First-principles data

double perovskite Na₂LiAlH₆ by r2SCAN -> modulus of elasticity in shear 31.3 GPa, Young's modulus 73.2 GPa, Poisson ratio 0.17, theoretical density 1.47 g cm⁻³, bulk modulus B 37.0 GPa, A^U 0.15; vs observed: density 1.405 g/cm³
Ba2AgZn4Al3 (P-4m2) by r2SCAN -> modulus of elasticity in shear 24.9 GPa, Young's modulus 64.3 GPa, Poisson ratio 0.29, theoretical density 5.29 g cm⁻³, bulk modulus B 51.7 GPa, A^U 0.63
rock-salt EuTe by r²SCAN+rVV10 -> modulus of elasticity in shear 26.6 GPa, Young's modulus 64.6 GPa, Poisson ratio 0.22, theoretical density 6.74 g cm⁻³, bulk modulus B 37.8 GPa, A^U 1.5; vs observed: density 6.45 g/cm³ (rock salt), bulk modulus 40 GPa
Eu3Pt7B2 (R-3m) by r2SCAN -> modulus of elasticity in shear 68.0 GPa, Young's modulus 178 GPa, Poisson ratio 0.31, theoretical density 15 g cm⁻³, bulk modulus B 153 GPa, A^U 0.29
BaPd₂Zn₉ (I4₁/amd) by r2SCAN -> modulus of elasticity in shear 26.0 GPa, Young's modulus 70.5 GPa, Poisson ratio 0.36, theoretical density 7.73 g cm⁻³, bulk modulus B 82.3 GPa, A^U 0.60
Rh4Cu2B3 (Amm2) by r2SCAN -> modulus of elasticity in shear 93.0 GPa, Young's modulus 247 GPa, Poisson ratio 0.33, theoretical density 9.61 g cm⁻³, bulk modulus B 235 GPa, A^U 0.24
ScMgCu₄In₂ (P4/mmm) by r2SCAN -> modulus of elasticity in shear 44.4 GPa, Young's modulus 116 GPa, Poisson ratio 0.31, theoretical density 7.21 g cm⁻³, bulk modulus B 99.1 GPa, A^U 2.2
Sc₂ZrRh (P4/mmm) by r2SCAN -> modulus of elasticity in shear 34.5 GPa, Young's modulus 92.4 GPa, Poisson ratio 0.34, theoretical density 5.84 g cm⁻³, bulk modulus B 95.6 GPa, A^U 0.68
CoNiCuGa (F4̄3m) by r2SCAN -> modulus of elasticity in shear 62.3 GPa, Young's modulus 166 GPa, Poisson ratio 0.33, theoretical density 9.01 g cm⁻³, bulk modulus B 167 GPa, A^U 5.7
Rb₂Sb₄S₇ (P1̄) by r²SCAN+rVV10 -> modulus of elasticity in shear 6.6 GPa, Young's modulus 17.8 GPa, Poisson ratio 0.34, theoretical density 3.72 g cm⁻³, bulk modulus B 17.8 GPa, A^U 3.8
NbCuGeSi (P4/nmm) by r2SCAN -> modulus of elasticity in shear 99.7 GPa, Young's modulus 248 GPa, Poisson ratio 0.24, theoretical density 7.33 g cm⁻³, bulk modulus B 161 GPa, A^U 0.12
C₄H₁₂Br₄CuN₂ (C2/c) by r²SCAN+rVV10 -> modulus of elasticity in shear 5.5 GPa, Young's modulus 14.9 GPa, Poisson ratio 0.35, theoretical density 2.74 g cm⁻³, bulk modulus B 16.0 GPa, A^U 1.8
BiCoSbO₆ (P4₂nm) by r²SCAN+U -> modulus of elasticity in shear 78.8 GPa, Young's modulus 205 GPa, Poisson ratio 0.30, theoretical density 7.45 g cm⁻³, bulk modulus B 168 GPa, A^U 1.5
Ti₂RhPd (P4/mmm) by r2SCAN -> modulus of elasticity in shear 64.1 GPa, Young's modulus 172 GPa, Poisson ratio 0.34, theoretical density 8.38 g cm⁻³, bulk modulus B 181 GPa, A^U 0.59
BaCaMg₂Ge₂ (P3̄m1) by r2SCAN -> modulus of elasticity in shear 31.3 GPa, Young's modulus 75.4 GPa, Poisson ratio 0.20, theoretical density 3.88 g cm⁻³, bulk modulus B 41.1 GPa, A^U 0.34
Y₄Ni₃RuSi₄ (P4̄m2) by r2SCAN -> modulus of elasticity in shear 57.3 GPa, Young's modulus 145 GPa, Poisson ratio 0.26, theoretical density 5.75 g cm⁻³, bulk modulus B 99.2 GPa, A^U 1.0
La3Zn2Sb3O14 (R-3m) by r2SCAN -> modulus of elasticity in shear 81.7 GPa, Young's modulus 211 GPa, Poisson ratio 0.29, theoretical density 6.54 g cm⁻³, bulk modulus B 166 GPa, A^U 0.02
RbKS (Pnma) by r²SCAN+rVV10 -> modulus of elasticity in shear 10.3 GPa, Young's modulus 26.7 GPa, Poisson ratio 0.29, theoretical density 2.74 g cm⁻³, bulk modulus B 21.2 GPa, A^U 0.22
SrZnAl (C2/m) by r2SCAN -> modulus of elasticity in shear 25.0 GPa, Young's modulus 62.2 GPa, Poisson ratio 0.24, theoretical density 4.08 g cm⁻³, bulk modulus B 38.5 GPa, A^U 1.7
PdSnSe₃ (C2/m) by r²SCAN+rVV10 -> modulus of elasticity in shear 12.6 GPa, Young's modulus 32.9 GPa, Poisson ratio 0.30, theoretical density 5.80 g cm⁻³, bulk modulus B 23.5 GPa, A^U 3.3
Ta₂Cr₂C₃ (C2/m) by r2SCAN -> modulus of elasticity in shear 156 GPa, Young's modulus 380 GPa, Poisson ratio 0.21, theoretical density 10.8 g cm⁻³, bulk modulus B 218 GPa, A^U 0.38
Ni₂Si (Pmmn) by r2SCAN -> modulus of elasticity in shear 82.0 GPa, Young's modulus 218 GPa, Poisson ratio 0.33, theoretical density 7.47 g cm⁻³, bulk modulus B 203 GPa, A^U 0.68; vs observed: Ni2Si (Pnma): Young's modulus 160.88 GPa, density 7.2 g/cm³ (290 K); Ni2Si (orthorhombic Pbnm, Pnma): bulk modulus 147 GPa (x-ray diffraction)
scheelite-type LuVO₄ by r2SCAN -> modulus of elasticity in shear 67.1 GPa, Young's modulus 177 GPa, Poisson ratio 0.32, theoretical density 7.09 g cm⁻³, bulk modulus B 164 GPa, A^U 0.43; vs observed: LuVO4 (I41/amd): bulk modulus 147 GPa (powder, high-pressure X-ray diffraction in methanol-ethanol); LuVO4 (zircon-type, I41/amd): density 6.266 g/cm³ (single crystal, 296 K, X-ray density, single-crystal X-ray diffraction)
ScZrPt₂Sn₂ (R3m) by r2SCAN -> modulus of elasticity in shear 52.0 GPa, Young's modulus 138 GPa, Poisson ratio 0.32, theoretical density 9.76 g cm⁻³, bulk modulus B 131 GPa, A^U 0.01
Ca₆Cu₁₆N (Im3̄m) by r2SCAN -> modulus of elasticity in shear 38.7 GPa, Young's modulus 101 GPa, Poisson ratio 0.31, theoretical density 5.91 g cm⁻³, bulk modulus B 88.2 GPa, A^U 0.17
BaMg4Ge2 (P42/mnm) by r2SCAN -> modulus of elasticity in shear 31.2 GPa, Young's modulus 76.4 GPa, Poisson ratio 0.23, theoretical density 3.72 g cm⁻³, bulk modulus B 46.3 GPa, A^U 0.07
ScZrCo₂ (P4/mmm) by r2SCAN -> modulus of elasticity in shear 71.6 GPa, Young's modulus 179 GPa, Poisson ratio 0.25, theoretical density 6.59 g cm⁻³, bulk modulus B 121 GPa, A^U 0.03
Sr₇Ca₅ (Cmmm) by r2SCAN -> modulus of elasticity in shear 7.4 GPa, Young's modulus 18.9 GPa, Poisson ratio 0.28, theoretical density 2.24 g cm⁻³, bulk modulus B 14.0 GPa, A^U 6.9
CoRhP (F-43m) by r2SCAN -> modulus of elasticity in shear 95.0 GPa, Young's modulus 252 GPa, Poisson ratio 0.33, theoretical density 8.47 g cm⁻³, bulk modulus B 241 GPa, A^U 1.4
LaSiBO₅ stillwellite (P3₁) by r2SCAN -> modulus of elasticity in shear 68.3 GPa, Young's modulus 178 GPa, Poisson ratio 0.30, theoretical density 4.64 g cm⁻³, bulk modulus B 145 GPa, A^U 0.14
Fe(CO₃)(SO₄) (P1̄) by r²SCAN+U+rVV10 -> modulus of elasticity in shear 16.0 GPa, Young's modulus 40.0 GPa, Poisson ratio 0.25, theoretical density 2.85 g cm⁻³, bulk modulus B 24.3 GPa, A^U 3.3
La₂Ni₄AsP₃ (P4̄m2) by r2SCAN -> modulus of elasticity in shear 71.7 GPa, Young's modulus 183 GPa, Poisson ratio 0.28, theoretical density 7.15 g cm⁻³, bulk modulus B 136 GPa, A^U 0.28